Simulation summary

As measured, Sb (Pm-3m) has a volume of 31.55 Å³/atom (diffraction). DFT (PBEsol) predicts that simple cubic antimony (remark: doubtful) has an average volume per atom of 28.7 Å³/atom.
When unstrained CuMnO2 (C2/m) is measured, the volume is 11.38 Å³/atom (diffraction). MACE-MPA-0 (machine-learned potential) predicts that CuMnO2 (P-1) (under biaxial strain of +1.5% in the (001) plane) has an average volume per atom of 12.6 Å³/atom.
Experimentally, Mn (I-43m) has a volume of 12.20 Å³/atom (diffraction). rev-vdW-DF2 gives manganese (Fm-3m) an average volume per atom of 10.7 Å³/atom.
r²SCAN+D3(BJ) gives Al3PAs2 (P3m1) (under an applied pressure of 4 GPa) an average volume per atom of 20.9 Å³/atom.
MACE-MPA-0 (machine-learned potential) predicts that RuMoN2 (P-3m1) has an average volume per atom of 9.8 Å³/atom.
DFT (PBE) gives Pb2NbZrO6 (P4/mmm) (under biaxial strain of -3% in the (001) plane) an average volume per atom of 13.6 Å³/atom.
As measured, unstrained Li2PtGa (F-43m) has a volume of 13.97 Å³/atom (diffraction). DFT (PBEsol) predicts that Li2PtGa (F-43m) (under biaxial strain of +3% in the (110) plane) has an average volume per atom of 14.1 Å³/atom.
r2SCAN meta-GGA predicts that RbGeBr2I (P4/mmm) (at 2 GPa) has an average volume per atom of 33.1 Å³/atom.
DFT (PBEsol) predicts that HfSnO4 (P-4m2) has an average volume per atom of 11.2 Å³/atom.
r2SCAN meta-GGA gives TiPdZn2 (Fm-3m) an average volume per atom of 14.4 Å³/atom.
MACE-MPA-0 (machine-learned potential) gives Pt3Ge (Fm-3m) (under an applied pressure of 15 GPa) an average volume per atom of 14.8 Å³/atom.
rigid-ion Morse (force field) predicts that LiNbO3-type ZnSnO3 (R3c) has an average volume per atom of 11.0 Å³/atom.